{"formula": "tetragonal Mg₂ZnO₃", "sg": "I4/mmm", "case": "(001)-plane biaxial strain: +1.5%", "xc": "GGA-PBE", "orientationally averaged effective hole mass (harmonic average) [m0]": 0.872}
{"formula": "beta-AgI", "xc": "GGA-PBEsol", "bulk elastic modulus [GPa]": 34, "experiment": "bulk modulus 24 GPa (295 K)"}
{"formula": "GaBAs2", "sg": "R3m", "case": "-1.5% biaxial strain in the (0001) plane", "xc": "PBE+D4", "E(ε) − E(0) [meV atom⁻¹]": 5.548, "average in-plane normal stress (+ tensile, − compressive) [GPa]": -3.228}
{"formula": "trigonal HfSiC₂", "sg": "P3m1", "case": "(0001)-plane biaxial strain: +1.6%, cell clamped out of plane", "xc": "GGA-PBEsol", "remark": "doubtful", "orientationally averaged effective hole mass (harmonic average) [m0]": 1.898}
{"formula": "L12 Ti3Al", "sg": "Pm-3m", "xc": "GGA-PBE", "electronic density of states near the Fermi level (within about 0.4 eV) [states/eV per atom]": 1.183, "mixing energy relative to Al and Ti in the Fm3̄m structure [meV atom⁻¹]": -309.3}
{"formula": "delta′-NbN", "case": "(0001)-plane biaxial strain: +1%", "xc": "r2SCAN meta-GGA", "room-temperature resistivity [μΩ cm]": 18, "experiment": "unstrained NbN (fcc, Fm-3m): resistivity 78 μΩ cm"}
{"formula": "hexagonal TaMoC₂", "sg": "P6̄m2", "xc": "GGA-PBE", "electronic density of states near the Fermi level (within about 0.2 eV) [states/eV per atom]": 0.501, "average Fermi velocity [10⁵ m/s]": 3.718}
{"formula": "C15 ZrMo₂", "xc": "r2SCAN meta-GGA", "wavenumber of the lowest-lying optical phonon at the Brillouin zone centre (negative if imaginary) [cm⁻¹]": 171.6, "dimensionless electron–phonon coupling λ_el-ph": 0.293, "conduction-electron mean free path at 300 K [nm]": 9.797}